compound	space group	functional	formation energy from the elements [eV per atom]	experiment
Nb2Ca2O7	Cmc2_1, No. 36	r²SCAN	-3.2	Nb2Ca2O7 (P21): formation enthalpy -3346 kJ/mol (298.15 K)
Cu3Pd2	P4/mmm, No. 123	r²SCAN	-0.1	-